First-principles data

PBEsol run on CaHgSb (space group P-62m) finished: lattice constant a = 7.971 Å, lattice constant c = 4.421 Å, density = 7.423 g/cm³, mean distance to the nearest neighbour = 3.077 Å, shortest distance between two atoms = 3.009 Å
PBE run on orthorhombic PtSi (space group Pnma), (010) surface, 7.2 Å film finished: density of states within about 0.2 eV of the Fermi level = 0.361 states/eV per atom
r²SCAN+D3(BJ) run on SnGeBi4Se8 (space group Cm) (remark: doubtful: it includes the strain energy of another functional's geometry) finished: formation energy = -0.38 eV/atom
PBE run on PbGeO4 (space group Cmmm), (010) face, 3.4-Å-thick slab finished: work function = 6.01 eV
PBEsol run on wurtzite zinc telluride, (10-10) face, 3.7-Å-thick slab finished: ionization energy = 5.38 eV; vs measured: ZnTe (phase not stated): ionisation energy = 5.76 eV (photothreshold)
PBEsol run on Ba4Pd8P3NSb4 (space group I4mm) (remark: doubtful: the cell and its end members may not have kept one structure) finished: energy of mixing from BaPd2PSb and BaPd2NSb in the P4mm structure = 14.76 meV/atom
PBE run on CrMoCN (space group P3m1), (11-20) face, 4.2-Å-thick slab (remark: doubtful) finished: surface energy = 2.51 J/m2
WC run on rhombohedral vanadium sesquioxide finished: largest spin moment on one atom = 1.076 μB; vs measured: ordered moment = 1.2 μB (for V)
HSE06@PBE run on Ge2SiP3 (space group Cm) finished: computed band gap = 0.71 eV
LDA run on Si2N2O, (110) film, about 9 Å thick finished: ionization energy = 7.17 eV
HSE06@PBE run on ZnCdIn4O8 (space group F-43m) finished: computed band gap = 2.39 eV
LDA run on B33 ZrNi (space group Cmcm), (010) surface, 5.0 Å film finished: density of states within about 0.2 eV of the Fermi level = 1.012 states/eV per atom
LDA run on NaLiTa2O6 (space group R3) finished: volume = 10.9 Å³/atom
PET-OMat-S (machine-learned potential) run on CoAl3 (space group R-3m), (11-20) face, 5.6-Å-thick slab finished: surface energy = 1.35 J/m2
LDA run on ZrN (space group P63/mmc), (10-10) surface, 5.5 Å film finished: work function = 3.66 eV; vs measured: ZrN (Fm-3m): work function = 3.9 eV
PET-OMat-S (machine-learned potential) run on NiB (nickel monoboride) (space group Cmcm), (001) face, 8.9-Å-thick slab finished: surface energy = 2.41 J/m2
rev-vdW-DF2 run on VSeTe (space group P-3m1), two-dimensional (2D) nanosheet, 2L finished: work function = 5.03 eV
WC run on IrSn2 (space group Fm-3m), (110) face, 11.2-Å-thick slab (remark: doubtful) finished: density of states within about 0.2 eV of the Fermi level = 0.526 states/eV per atom
r2SCAN run on NbMo2, (10-10)-oriented slab, parent-cubic {211} orientation, with a thickness of about 12 Å finished: density of states within about 0.2 eV of the Fermi level = 0.665 states/eV per atom
HSE06@PBE run on HfZr3O8 (space group I-42m) finished: computed widest gap near the Fermi level = 6.159 eV, computed gap between filled and empty levels = 6.159 eV
PBEsol run on Ga2Al2P3As (space group Pm), neutral As vacancy (next to 4 Ga), 32-atom cell finished: mean outward shift of the defect site's first shell of neighbours = -0.153 Å, largest shift of a host atom = 0.366 Å
r2SCAN run on ZrO2 (zirconia) (space group Pca21) finished: lattice constant a = 5.285 Å, lattice constant b = 5.072 Å, lattice constant c = 5.098 Å; vs measured: a = 5.26, b = 5.068, c = 5.077 Å (diffraction, on the paper's own axes)
TASK run on YTiAl2O6 (space group R3), Pb substituting for Al (site 1 of 2), 25% Pb (remark: doubtful: the cells may differ in a second way, such as a distortion that only some of them made, so their differences needn't come from the stated change) finished: largest spin moment on one atom = 0.166 μB
r2SCAN run on Pb3CdSeSTe2 (space group P1) finished: mean distance from S to its 6 nearest neighbours = 3.020 Å